We ran PBEsol on monoclinic SrGeP2O8 (C2/m, No. 12) (+1% [010] uniaxial strain) and found that its volume is 12.2 Å^3/atom. As measured, unstrained SrGeP2O8 (C2/c) has a volume of 12.17 Å³/atom (293 K, diffraction).
We ran PET-OMAD-S+D3(BJ) (machine-learned potential) on rhombohedral SnCd4SeTe4 (R3m, No. 160) and found that its volume is 33.5 Å^3/atom.
We ran r²SCAN on trigonal CsGaSbH (P3m1, No. 156) and found that its volume is 28.5 Å^3/atom.
We ran WC on cubic HgNi (Pm-3m, No. 221) and found that its volume is 14.6 Å^3/atom. Measurements on HgNi (P4/mmm) find a volume of 13.99 Å³/atom (diffraction).
When orthorhombic WCoPt (Imm2, No. 44) (+1% [010] uniaxial strain) is calculated with PET-OMat-S (machine-learned potential), the volume is 14.0 Å^3/atom.
When rhombohedral Sc2YGaN4 (R3m, No. 160) is calculated with PET-OMat-S (machine-learned potential), the volume is 11.9 Å^3/atom.
When tetragonal Co2MnFe (P4/mmm, No. 123) is calculated with HSE06, the volume is 12.4 Å^3/atom.
We ran r2SCAN+D4 on AlAs ((111) biaxial strain, ε = +1%) and found that its volume is 23.0 Å^3/atom. As measured, unstrained AlAs (F-43m) has a volume of 22.67 Å³/atom (diffraction).
When orthorhombic Ni2CuAl3 (Cmmm, No. 65) (under 5 GPa) is calculated with r2SCAN+rVV10, the volume is 11.7 Å^3/atom.
When full-Heusler Fe2GaV ((001) biaxial strain, ε = -0.75%) is calculated with PET-MAD-S 1.6 (machine-learned potential), the volume is 11.3 Å^3/atom.
When tetragonal ordered Sc0.5Al0.5N (P4/mmm, No. 123) is calculated with SCAN, the volume is 10.0 Å^3/atom.
When AlBiO3 (C2/m) (-1% biaxial strain in the (001) plane) is calculated with PBEsol, the volume is 12.0 Å^3/atom.
When tetragonal Ti2VB2 (P4/mbm, No. 127) is calculated with BEEF-vdW, the volume is 11.1 Å^3/atom.
We ran HSE06 on tetragonal CuZn2BS4 (I-4, No. 82) and found that its volume is 16.9 Å^3/atom.
When tetragonal AgAuZnGeSe4 (I-4, No. 82) is calculated with MS0, the volume is 24.5 Å^3/atom.
We ran r²SCAN on rhombohedral Ca3MoO6 (R3, No. 146) and found that its volume is 13.3 Å^3/atom.
We ran PET-OMat-S+D3(BJ) (machine-learned potential) on tetragonal KInS2 (I-4m2, No. 119) and found that its volume is 25.7 Å^3/atom. Experimentally, KInS2 (C2/c) has a volume of 27.91 Å³/atom (diffraction).
When Zn2SnPbSb4 (I-4) is calculated with optPBE-vdW, the volume is 34.0 Å^3/atom.
We ran r²SCAN on orthorhombic Ir3Ga (Cmmm, No. 65) and found that its volume is 14.2 Å^3/atom.
We ran r²SCAN on trigonal Al3BP3Sb (P3m1, No. 156) (under 4 GPa) and found that its volume is 19.3 Å^3/atom.
When tetragonal SrMg2Sn2 (I4/mmm, No. 139) (-1.2% [110] uniaxial strain) is calculated with rev-vdW-DF2, the volume is 27.8 Å^3/atom.
We ran PET-OMat-S (machine-learned potential) on monoclinic BaMnSO (P21/m, No. 11) ((010) biaxial strain, ε = -1%) and found that its volume is 21.1 Å^3/atom.
When monoclinic ordered Ga0.5Al0.5N (P2/m, No. 10) is calculated with AM05, the volume is 8.8 Å^3/atom.
We ran HSE06 on hexagonal V4AuSiC2 (P-6m2, No. 187) and found that its volume is 11.7 Å^3/atom.
When ZrAg2In (P4mm) is calculated with HSE06, the volume is 19.9 Å^3/atom.
When rhombohedral ScAu2Ga4 (R-3m, No. 166) is calculated with PBEsol, the volume is 17.6 Å^3/atom.
When tetragonal BAl4As4Sb (I-4m2, No. 119) is calculated with LDA, the volume is 21.5 Å^3/atom.
We ran GAM on triclinic CuHg2GaTe2S2 (P1, No. 1) and found that its volume is 28.9 Å^3/atom.
When Lu2RuP (Amm2) is calculated with PET-OMAD-S (machine-learned potential) (remark: doubtful: it relaxed to a cell whose proportions differ from the given one's by over 8%), the volume is 18.9 Å^3/atom.
We ran r²SCAN on triclinic Cs3AgF6 (P-1, No. 2) (under 4 GPa) (remark: doubtful: the cells may be in different spin or electronic states, so their differences needn't come from the stated change) and found that its volume is 19.7 Å^3/atom.
We ran HISS on tetragonal Zr2Si (I4/mcm, No. 140) and found that its volume is 19.2 Å^3/atom. Experiment gives it a volume of 19.29 Å³/atom (diffraction).
We ran r²SCAN on orthorhombic Sc3Ru2Cu (Cmmm, No. 65) and found that its volume is 16.5 Å^3/atom.